When BAl2N3 (P3m1) is calculated with GW (G0W0@PBE), the calculated band gap is 4.47 eV.
We ran PET-OMat-S+D3(BJ) (machine-learned potential) on Al$_2$AsSb (R3m, rhombohedral) and found that its volume is 25.9 Å³ per atom.
When PtH$_4$ (I4$_1$md, tetragonal) (under biaxial strain of -2% in the (001) plane) is calculated with PBEsol, the strain normal to the (001) plane is 3.395 %.
We ran PBE on HfSiC2 (P3m1) (on the lattice of TiSiC2) and found that its mean distance to the nearest neighbour is 1.917 Å and its mean distance from the Hf site to its 4 nearest neighbours is 2.058 Å.
When a sheet of Ba3ICl5 (on the lattice of Pb3ICl5) is calculated with PBEsol, the mean distance to the nearest neighbour is 3.011 Å, the height between the outermost atoms is 3.832 Å and the mean distance from the Ba site to its 6 nearest neighbours is 3.035 Å.
We ran PBE on Sr2ZrNbO6 (P4/mmm) and found that its density of states within about 0.2 eV of the Fermi level is 0.215 states/eV per atom, its shear modulus (Hill average) is 82.00 GPa, its Young's modulus (Hill average) is 210.5 GPa, its elastic constant C11 is 322.5 GPa, its elastic constant C12 is 79.70 GPa and its elastic constant C13 is 84.44 GPa.
We ran PBE on Pb₄SSeTe₂ (C2/m) and found that its calculated band gap is 0.63 eV.
We ran PET-OMAD-S+D3(BJ) (machine-learned potential) on ScAlN2 (P3m1) and found that its formation energy is -1.61 eV per atom.
When TaVCo$_6$ (P$\bar{6}$m2, hexagonal) is calculated with WC (remark: doubtful: it includes the strain energy of another functional's geometry), the formation energy is -0.21 eV per atom.
We ran r2SCAN on MnFe2Al (I4/mmm) and found that its net magnetic moment is 0.92 μB per atom. Measurements on MnFe2Al (Fm-3m) find a saturation moment per atom of 0.3425 μB (2 K, spontaneous magnetization).
When Mg4As2Se (P-6m2) is calculated with PET-OMat-S (machine-learned potential), the lowest optical phonon at the zone centre (negative if imaginary) is -32.09 cm⁻¹.
We ran PBEsol on TaPb$_2$CGe$_2$ (P3m1, trigonal) and found that its density of states within about 0.2 eV of the Fermi level is 0.468 states/eV per atom.
When μ-Nb$_6$Fe$_7$ (R$\bar{3}$m, rhombohedral) (+2% (0001) biaxial strain, out-of-plane dimension fixed) is calculated with PBE, the mean distance to the nearest neighbour is 2.581 Å, the shortest distance from Fe to its first shell of neighbours is 2.453 Å and the longest distance from Fe to its first shell of neighbours is 2.955 Å.
When RuCo2PdSi8 (P4/mmm) (at 4 GPa) is calculated with PBE, the volume is 13.8 Å³ per atom.
We ran HSE06@PBE on MgCdTe$_2$ (P3m1, trigonal) and found that its calculated smallest direct gap is 2.081 eV.
We ran PET-MAD-S 1.6 (machine-learned potential) on Ga$_2$AsSb (P3m1, trigonal) and found that its volume is 25.9 Å³ per atom.